Calculated properties

Calculations on Al5NiFe4 (space group Pmmm) with r2SCAN yield a second-order elastic constant C44 of 144 GPa, a second-order elastic constant C55 of 114 GPa and a second-order elastic constant C66 of 109 GPa.

Calculations on Ga4Ni3Sr3 (space group R3m) with r2SCAN yield a cell volume per atom of 21.3 Å3/atom.

Calculations on NpLi2Rb2Se4 (space group C2/m) with r²SCAN+rVV10 shifted to the HSE06 gap yield a calculated energy difference ΔE (absorption onset minus band gap) of 0.14 eV, a direct-transition absorption onset at α = 10 × 10⁴ cm⁻¹ of 3.00 eV, an α at 589 nm (direct transitions only) of 0.00 per μm and a maximum theoretical PV efficiency for a 0.5-micrometer-thick absorber (direct absorption only) of 12.7 %.

With r2SCAN, we obtain for Al6ZnAg5 (space group Cmmm) an Ag 4d orbital occupancy per atom of 9.7, an occupied Ag 4d band center relative to the Fermi level of -5.87 eV, a Zn 3d orbital occupancy per atom of 9.9, an occupied Zn 3d band center relative to the Fermi level of -8.04 eV, an Al 3p orbital occupancy per atom of 2.5 and an occupied Al 3p band center relative to the Fermi level of -4.14 eV.

Calculations on YCeK2S4 (space group P2/m) with r²SCAN+rVV10 yield an Y–S nearest-neighbor distance of 2.77 Å, a Ce–S nearest-neighbor distance of 2.85 Å and a K–S nearest-neighbor distance of 3.16 Å.

With r2SCAN, we obtain for TmTc2 (space group P63/mmc) a bulk modulus K of 185 GPa.

With r2SCAN, we obtain for TiZrC (space group C2/m) a second-order elastic constant C11 of 180 GPa, a second-order elastic constant C12 of 59.6 GPa, a second-order elastic constant C13 of 76.5 GPa, a second-order elastic constant C22 of 285 GPa, a second-order elastic constant C23 of 83.9 GPa and a second-order elastic constant C33 of 278 GPa.

With r2SCAN, we obtain for La3Au2N (space group C2/c) an EFG tensor eigenvalue Vzz for N of 2.84 ×10²¹ V/m², an EFG asymmetry parameter η at the N site of 0.12, a modulus of the nitrogen nuclear quadrupole coupling e²Qq/h of 1.40 MHz and a highest N NQR frequency of 1.09 MHz.

Calculations on C20H36N6NiS2 (space group P-1) with r²SCAN+rVV10 yield a mean Bader effective charge QB of N of -1.26 e, a mean Bader effective charge QB of H of 0.07 e, a mean Bader effective charge QB of Ni of 0.91 e, a mean Bader effective charge QB of C of 0.19 e and a mean Bader effective charge QB of S of 0.13 e.

With r2SCAN, we obtain for SrAu10Al2 (space group Fmmm) an unscreened Drude plasma frequency ħω_p of 4.71 eV, a minimum Drude plasma frequency over polarization directions of 4.29 eV, a plasmonic figure of merit −ε′/ε″ at 633 nm of 0.87, a solar absorptivity of the opaque material of 28 %, a visible light transmittance of a 10 nm film of 26 % and a spectral width of the indefinite-permittivity range of 0.00 eV.

Calculations on TiAg2BaF8 (space group P2/m) with r²SCAN+SOC yield a valence-band spin-splitting energy of 0.00 meV, a valence-band linear Rashba/Dresselhaus spin-splitting coefficient of 0.00 eV Å, a CB spin splitting of 0.00 meV and a CB spin-splitting coefficient α of 0.00 eV Å.

Calculations on MoNbTa14 (space group Cmmm) with r2SCAN yield a second-order elastic constant C44 of 63.0 GPa, a second-order elastic constant C55 of 70.0 GPa and a second-order elastic constant C66 of 65.6 GPa.

With r²SCAN+rVV10, we obtain for C4H2KN5O6 (space group P2_1/c) a cell volume per atom of 11.2 Å3/atom. In experiments on it, the volume is 11.54 Å³/atom (110 K, diffraction).

With HSE06, we obtain for silver bismuth selenide (space group Fdd2) a calculated Eg of 0.75 eV. Experiment gives AgBiSe2 (P-3m1) a band gap of 0.6 eV (at an unstated temperature).

Calculations on Rh9HfSc2 (space group P4/mmm) with r2SCAN yield a modulus of the hafnium nuclear quadrupole coupling e²Qq/h of 54.4 MHz and a highest Hf NQR frequency of 11.7 MHz.

With r2SCAN, we obtain for Au7Ga5 (space group P-1) an interband part of Im ε(ω) at a photon energy of 0.5 eV of 107, an interband part of Im ε(ω) at a photon energy of 0.75 eV of 86, an interband part of Im ε(ω) at a photon energy of 1 eV of 62, an interband part of Im ε(ω) at a photon energy of 1.25 eV of 44, an interband part of Im ε(ω) at a photon energy of 1.5 eV of 35 and an interband part of Im ε(ω) at a photon energy of 2 eV of 23.

With r²SCAN+rVV10, we obtain for lead hexachloroplatinate (space group R-3m) a Pb 6s orbital occupancy per atom of 2.0, an occupied Pb 6s band center relative to the valence band maximum of -6.47 eV, a Pb 6p orbital occupancy per atom of 1.1, a Pt 5d orbital occupancy per atom of 8.0, an occupied Pt 5d band center relative to the valence band maximum of -3.51 eV and a Cl 3p orbital occupancy per atom of 5.3.

With r²SCAN+rVV10, we obtain for Y2ZnTe (space group Cmcm) (remark: metallic, and in good metals electrons carry most of the heat) a K/G of 1.90, a P-wave velocity VP of 4.34 km/s, a speed of sound (transverse waves) of 2.41 km/s, an average elastic wave velocity vm of 2.68 km/s, a Debye temp. of 269 K and a minimum lattice thermal conductivity κ_min of 0.58 W/(m·K).

With r2SCAN, we obtain for ordered AcMg0.75Cd0.25 (space group P4/mmm) a Fermi-level DOS projected onto Ac 6d orbitals (per eV per Ac atom) of 1.52, a Fermi-level DOS projected onto Ac 5f orbitals (per eV per Ac atom) of 0.20 and a Fermi-level DOS projected onto Cd 4d orbitals (per eV per Cd atom) of 0.020.

Calculations on Cr2InS4 (space group Fd-3m) with r2SCAN yield a m(In) of 0.05 μ_B, a m(Cr) of 3.09 μ_B and a m(S) of -0.06 μ_B.

With r2SCAN, we obtain for Zn3IrNi2 (space group P-3m1) a bulk modulus K of 189 GPa.

Calculations on Al8Rh2Fe (space group Immm) with r2SCAN yield a largest sphere-integrated spin magnetic moment of 1.86 μ_B.

With r2SCAN, we obtain for Sc3SbO7 (space group Cmcm) a K/G of 1.81, a P-wave velocity VP of 8.20 km/s, a speed of sound (transverse waves) of 4.62 km/s, an average elastic wave velocity vm of 5.14 km/s, a Debye temp. of 679 K and a minimum lattice thermal conductivity κ_min of 1.9 W/(m·K).

Calculations on Fe2UB6 (space group Immm) with r2SCAN yield a cell volume per atom of 8.8 Å3/atom.